Calculated properties

CsTlZnF₆ (Imma, orthorhombic) / r2SCAN / mean Bader charge (Cs) 0.95 e / mean Bader charge (Tl) 1.93 e / mean Bader charge (Zn) 1.54 e / mean Bader charge (F) -0.74 e
Co(IO3)2·4H2O (P21/c) / r²SCAN+rVV10 / volume 10 Å³/atom [expt.: volume = 10.94 Å³/atom (diffraction)]